* CrVMoTaC2 (space group P4mm, No. 99), uniaxial [110] strain of -2%: r²SCAN average volume per atom 11.3 Å^3/atom
* TiCu2Ag2S4 (space group I-42m, No. 121): PET-MAD-S 1.6 (machine-learned potential) lowest q = 0 optical phonon frequency ν_opt (minus sign if imaginary) 47.27 cm-1, mean κ_lat (T = 300 K) 0.696 W/(m·K), lattice thermal conductivity κ⊥ (normal to c) at 300 K 0.859 W/(m·K), lattice thermal conductivity κL along c at 300 K 0.371 W/(m·K), mean κ_lat of the monoisotopic crystal at T = 300 K 0.699 W/(m·K)
* ZnAl (space group Cm, No. 8): WC average volume per atom 15.4 Å^3/atom
* V2NbSb (space group Ama2), on the lattice of Ti2NbSb: r²SCAN mean NN distance 2.679 Å, avg. NN distance at the V site (14 neighbors) 3.041 Å
* InAl3AsSb3 (space group P3m1): PET-MAD-S 1.6 (machine-learned potential) Voigt–Reuss–Hill shear modulus 26.49 GPa, polycrystalline Young's modulus (Hill) 68.03 GPa, elastic constant C11 89.22 GPa, elastic constant C12 36.10 GPa, elastic constant C13 28.35 GPa, elastic constant C33 109.3 GPa
* Na2CN2 (space group C2/m, No. 12): HSE06 formation energy from the elements -0.49 eV/atom
* Ca2CdO3 (space group P-3m1): RPA@r2SCAN formation energy from the elements -2.59 eV/atom
* M'-type TaGdO4, (001)-plane biaxial strain: +1%: PBEsol+SOC highest spin magnetic moment among all atomic sites 6.743 μ_B, maximum absolute m_orb over all atomic sites 0.015 μ_B
* YAuCuSi2 (space group I-4m2): HSE06 average volume per atom 17.0 Å^3/atom
* ordered Cs0.2Rb0.8Cl (space group Immm, No. 71): PET-OMat-S (machine-learned potential) formation energy from the elements -2.09 eV/atom
* Au4MnZr (space group C2/m, No. 12): HSE06 (remark: without LO-TO splitting) highest phonon wavenumber at q = 0 (without LO–TO splitting) 200 cm-1
* Ag3Pd5 (space group Cmmm, No. 65): HISS calculated E_gap 0.00 eV
* NiNbHf (space group P4/nmm, No. 129): rSCAN density of states N(E) averaged over approximately EF ± 0.4 eV 0.790 states/eV per atom
* MgLu2RhO6 (space group R-3): r2SCAN+rVV10 magnetic moment 0.10 μB/atom
* B3 AlSb, +2% biaxial (111) strain at constant perpendicular cell length: HSEsol calculated E_gap 1.48 eV [expt.: unstrained AlSb (F-43m): band gap = 1.6 eV]
* Al2Te3 (space group Imm2, No. 44): LDA calculated direct gap Eg,dir 0.702 eV [expt.: Al2Te3 (wurtzite, P63mc): optical gap = 2.2 eV (300 K)]
* Pt3Hf3Ge2C (space group I-4m2, No. 119): rev-vdW-DF2 formation energy from the elements -0.50 eV/atom
* SnTiSc2N (space group P4/mmm, No. 123): HSE06 (remark: doubtful: it includes the strain energy of another functional's geometry) formation energy from the elements -1.11 eV/atom
* Ga3B2P5 (space group Imm2, No. 44): HSE06 formation energy from the elements -0.33 eV/atom
* BaAl2SiSn (space group P3m1, No. 156): LDA average volume per atom 25.7 Å^3/atom
* La3CdO (space group Pm-3m, No. 221): HSE06 bulk modulus K 63 GPa
* CoPt2Mg (space group C2/m, No. 12): SOGGA magnetic moment 0.52 μB/atom
* CuPt-ordered InP0.5As0.5 (space group R3m, No. 160): PBEsol lowest q = 0 optical phonon frequency ν_opt (minus sign if imaginary) 46.00 cm-1, mean κ_lat (T = 300 K) 31.58 W/(m·K), lattice thermal conductivity κ⊥ (normal to c) at 300 K 30.83 W/(m·K), lattice thermal conductivity κL along c at 300 K 33.09 W/(m·K), mean κ_lat of the monoisotopic crystal at T = 300 K 31.68 W/(m·K)
* TlYSe2 (space group P6_3/mmc, No. 194): r²SCAN formation energy from the elements -1.62 eV/atom
* YLuInF7 (space group Amm2): HISS calculated E_gap 5.45 eV
* Mg2Au2Al (space group C2/m): HSE06 density of states N(E) averaged over approximately EF ± 0.4 eV 0.252 states/eV per atom, highest Γ-point phonon frequency of the simulation cell 353.1 cm-1
* Cd2GeSiN4 (space group I-4, No. 82): r²SCAN static relative permittivity 11.2
* HfScIn (space group P4/nmm): r²SCAN density of states N(E) averaged over approximately EF ± 0.2 eV 0.846 states/eV per atom
* AgPt2Mo (space group P4/mmm, No. 123): EAM (force field) elastic constant C44 49.06 GPa, νH 0.381, polycrystalline longitudinal elastic wave velocity vl 3.656 km/s, S-wave velocity of the polycrystalline material 1.605 km/s, ΘD (elastic) 215.6 K
* SnHf2S6 (space group C2/m, No. 12): rVV10 formation energy from the elements -1.26 eV/atom
* IrSbTe (space group P2_13, No. 198): PBEsol (remark: without LO-TO splitting) highest phonon wavenumber at q = 0 (without LO–TO splitting) 206 cm-1
* cubic FeSrO3, uniaxial [001] strain of +4.5%: TM average volume per atom 11.4 Å^3/atom